* ZnSeO4 (Pnma): DFT (PBE) density 4.351 g/cm³, mean distance to the nearest neighbour 1.732 Å, lattice constant a 9.163 Å, lattice constant b 6.913 Å, lattice constant c 5.022 Å, mean distance from the Se site to its 4 nearest neighbours 1.681 Å
* half-Heusler LuPtBi (F-43m): DFT (PBE) density 12.89 g/cm³, mean distance to the nearest neighbour 2.893 Å, lattice constant a 6.682 Å, mean distance from the Lu site to its 4 nearest neighbours 2.893 Å; vs expt.: a = 6.578 Å (single crystal, X-ray diffraction)
* Fe5Co2Pt2Pd (P4/mmm): DFT (PBEsol) density 11.99 g/cm³, mean distance to the nearest neighbour 2.532 Å, lattice constant a 2.693 Å, lattice constant c 17.06 Å, mean distance from the Pd site to its 12 nearest neighbours 2.662 Å
* Gd₂CoTiO₆ (gadolinium cobalt titanium oxide) (Fm-3m): DFT (PBEsol) density 7.955 g/cm³, mean distance to the nearest neighbour 2.037 Å, lattice constant a 7.559 Å, mean distance from the Gd site to its 12 nearest neighbours 2.673 Å